Simulation summary

- quadruple perovskite CaCu3Fe4O12 (Im-3): r²SCAN+U ΔE_f -1.5 eV/atom
- LiCr3O8 (No. 58): r²SCAN+U+rVV10 density ρ 3.56 g cm⁻³, formation energy ΔE_cp relative to the most competing phases 0 meV atom⁻¹
- Cs2GdGaO4 (No. 82): DFT (r2SCAN) (remark: the magnetic order is undecided) total magnetic moment per atom 0.9 μB/atom
- PtTe2Cl6 (No. 2): r²SCAN+D4 calculated E_g 1.8 eV
- K2Na2Gd4Nb2O13 (C2/c): DFT (r2SCAN) average volume per atom 15 A^3/atom [measured: volume = 14.74 Å³/atom (294 K, diffraction)]
- MnO2 (No. 60): DFT (r2SCAN) average volume per atom 9 A^3/atom [measured: MnO2 (P42/mnm): volume = 9.30 Å³/atom (diffraction)]
- ordered AlAs0.25P0.75 (No. 215): HSEsol calculated E_g 1.9 eV
- TbNiPtGe (No. 33): DFT (PBE) shear modulus of elasticity 42 GPa, elastic modulus 114 GPa